{"formula": "delafossite AgFeO2", "sg": "R-3m", "xc": "r²SCAN+U", "calculated energy band gap [eV]": 1.57, "measured": "optical gap 1.82 eV (3-layer polytype, powder, diffuse reflectance)"}
{"formula": "CaPrCrO4", "sg": "Cmc21", "xc": "r²SCAN+U", "remark": "4f moments left out", "maximum on-site magnetic moment [μB]": 2.31, "saturation magnetisation μ_0M_s [T]": 0.00, "ferromagnetic stabilization energy relative to the lowest competing magnetic order [meV per magnetic atom]": -87}